First-principles data

orthorhombic Ba2CaAu [Amm2, #38]; MACE-MPA-0 (machine-learned potential) (remark: doubtful: it relaxed to a cell whose proportions differ from the given one's by over 8%; without LO-TO splitting); ω_max(Γ): 141 1/cm
tetragonal AgCu2AsSe4 [I-42m, #121]; MACE-MPA-0 (machine-learned potential) (remark: without LO-TO splitting); ω_max(Γ): 220 1/cm
tetragonal Ca2InO3Cl [P4/nmm, #129]; DFT-r2SCAN; volume per atom: 16.1 Å3/atom
cubic PtTe2 [Fd-3m, #227]; DFT-r2SCAN; lowest zone-centre optic mode frequency (negative when imaginary): 52.87 1/cm; Tr(κ_L)/3 at 300 K: 12.03 W/(m K); lattice thermal conductivity (κ_xx + κ_yy + κ_zz)/3 at 300 K with one isotope per element: 12.28 W/(m K)
monoclinic NaGaSTe [Cc, #9], with the lattice vectors of AgGaSTe; DFT-HSE06; theoretical minimum vertical band gap: 3.091 eV
MgGeN2 [R3m], +1% uniaxial strain along [0001], other dimensions held; HLE17; theoretical energy band gap: 0.49 eV; vs expt.: MgGeN2 (Pna21): band gap 4.28 eV (film, optical transmittance)
rhombohedral Pd5Sn [R32, #155]; MACE-MPA-0 (machine-learned potential); bulk modulus K: 148 GPa
tetragonal AgCu2InSe4 [I-42m, #121]; PET-MAD-S 1.6 (machine-learned potential); lowest zone-centre optic mode frequency (negative when imaginary): 52.20 1/cm
B19 TiPt; PET-OMat-S (machine-learned potential); lowest zone-centre optic mode frequency (negative when imaginary): 65.30 1/cm
orthorhombic CaLaIrNi [Amm2, #38]; PET-OMat-S (machine-learned potential); volume per atom: 23.2 Å3/atom
TiMo2 [Cmmm]; DFT-PBEsol; lowest zone-centre optic mode frequency (negative when imaginary): 136.1 1/cm; λ_e-ph: 0.585; mean free path of electrons at 300 K: 5.125 nm
trigonal ordered GeS0.5Se0.5Te [P3m1, #156]; rMS-RPBEl (remark: doubtful: it includes the strain energy of another functional's geometry); formation energy: 0.08 eV/atom
rhombohedral Sr2MgAg [R3m, #160]; PET-OMat-S (machine-learned potential) (remark: without LO-TO splitting); ω_max(Γ): 225 1/cm
trigonal ordered Hf0.5Ti0.5GeC2 [P3m1, #156]; PET-MAD-S 1.6+D3(BJ) (machine-learned potential); modulus of rigidity (Hill average): 61.30 GPa; isotropic Young's modulus in the Voigt–Reuss–Hill (VRH) scheme: 161.6 GPa; stiffness matrix element C11: 280.8 GPa; stiffness matrix element C12: 90.24 GPa; stiffness matrix element C13: 71.23 GPa; stiffness matrix element C33: 304.7 GPa
orthorhombic Mg2AuGa3 [Pmm2, #25]; DFT-PBEsol; lowest zone-centre optic mode frequency (negative when imaginary): 33.92 1/cm
trigonal HfTaNbC3 [P3m1, #156]; DFT-PBEsol; lowest zone-centre optic mode frequency (negative when imaginary): 112.2 1/cm; phonon-limited basal-plane resistivity at 300 K: 19.00 μΩ-cm; phonon contribution to the c-axis resistivity at 300 K: 19.49 μΩ-cm; λ_e-ph: 0.561; mean free path of electrons at 300 K: 6.000 nm
W3Ta2C5 [P-6m2], on the lattice of W3Mo2C5; DFT-PBEsol; phonon-limited basal-plane resistivity at 300 K: 17.24 μΩ-cm; phonon contribution to the c-axis resistivity at 300 K: 72.52 μΩ-cm; λ_e-ph: 0.444; mean free path of electrons at 300 K: 5.523 nm
orthorhombic Sr2CdBiSb [Cmc21, #36]; DFT (LDA); volume per atom: 31.9 Å3/atom
trigonal Cs4Sn3PbSb4 [P3m1, #156]; DFT-PBEsol (remark: without LO-TO splitting); ω_max(Γ): 158 1/cm
LiAl2TaO6 [Pnnm]; DFT-r2SCAN; volume per atom: 9.8 Å3/atom
orthorhombic Ag2Sc4BiAsSe4 [C222, #21]; DFT-PBEsol (remark: doubtful); average electronic part of the relative permittivity: 8.581; n_avg (long-wavelength limit, mean over directions): 2.929
orthorhombic Ti2TaAl9 [Fmmm, #69]; PET-OMat-S (machine-learned potential); lowest zone-centre optic mode frequency (negative when imaginary): 103.6 1/cm
SrSiAs2 [I-42d]; DFT-PBEsol; formation energy: -0.62 eV/atom
rhombohedral Ga3AlBN5 [R3m, #160]; DFT-r2SCAN; formation energy: -0.74 eV/atom
orthorhombic TaFe3Ni2 [Fmm2, #42]; DFT-PBEsol; lowest zone-centre optic mode frequency (negative when imaginary): 116.3 1/cm
rhombohedral ordered In0.5Al0.5Sb [R3m, #160], uniaxial [11-20] strain of +1.6%, laterally clamped; DFT-PBEsol (remark: without LO-TO splitting); ω_max(Γ): 310 1/cm
MgAlInSe4 [Imma]; r2SCAN+D3(BJ); average electronic part of the relative permittivity: 6.541; n_avg (long-wavelength limit, mean over directions): 2.558
rhombohedral La2PTe [R-3m, #166]; DFT (LDA); volume per atom: 29.2 Å3/atom
rhombohedral ordered Ga0.4Al0.2In0.4N [R3m, #160]; DFT-r2SCAN; theoretical density: 6.039 g/cm3; average nearest-neighbor distance: 1.979 Å; lattice constant a: 3.295 Å; c-axis lattice parameter: 40.89 Å; mean distance between the nitrogen site and the 4 closest atoms: 2.030 Å
rhombohedral BaSrAsI [R3m, #160]; DFT-r2SCAN; electron effective mass m*: 0.45 m0
rhombohedral BaSr2H3O3Br3 [R3, #146]; DFT-r2SCAN; direction-averaged hole mass m_h (harmonic mean): 1.139 m0; maximum zone-centre vibrational frequency of the computational cell: 3731 1/cm; alloy formation enthalpy from the P3m1 parent compounds SrHOBr and BaHOBr: -2.476 meV/atom
tetragonal CsMnSe2 [I-4m2, #119]; vdW-DF-cx; total magnetic moment per atom: 1.00 μ_B/atom